CoTi (#221) ((001) in-plane biaxial strain of -4.5%) was studied in LDA (remark: doubtful), where its calculated energy gap equals 0.0 eV. In the lab, unstrained CoTi (Pm-3m) shows a band gap of 0 eV (a metal, no gap). ZrTe (#225) was studied in PBEsol, where its calculated energy gap equals 0.0 eV. Within HSE06@PBE, CdMg2Cl6 (#12) is found to have a calculated energy gap of 5.5 eV. Within GW (G0W0 from PBE), rutile MgF2 (P42/mnm) (+1.6% uniaxial strain along [110], other dimensions held) is found to have a calculated energy gap of 11.0 eV. Experimentally, unstrained MgF2 (P42/mnm) has a band gap of 12.4 eV (reflectance). MoSSe (#164) was studied in LDA, where its calculated energy gap equals 0.7 eV. Experiment gives MoSSe (Janus 1H monolayer, P3m1) an optical gap of 1.75 eV (monolayer, 77 K, photoluminescence). Sc2Cl3Br3 (#6) was studied in PBE, where its calculated energy gap equals 2.4 eV. Ti3HfO8 (#71) (+2% [010] uniaxial strain) was studied in PBE, where its calculated energy gap equals 2.0 eV. Within LDA, GaCu2ScO4 (#164) (-1.6% [0001] uniaxial strain) is found to have a calculated energy gap of 1.0 eV. SnSi2C3 (I-4m2) (+2.4% biaxial strain in the (001) plane) was studied in PBE+D3(BJ), where its calculated energy gap equals 1.4 eV. Pb2AsTaO6 (#38) was studied in revPBE, where its calculated energy gap equals 0.9 eV. TaScO4 (#115) (same cell size and shape as YTaO4) was studied in HSE06, where its calculated energy gap equals 4.1 eV. B6P (#166) was studied in GLLB-SC, where its calculated energy gap equals 3.6 eV. As measured, it has a band gap of 3.35 eV.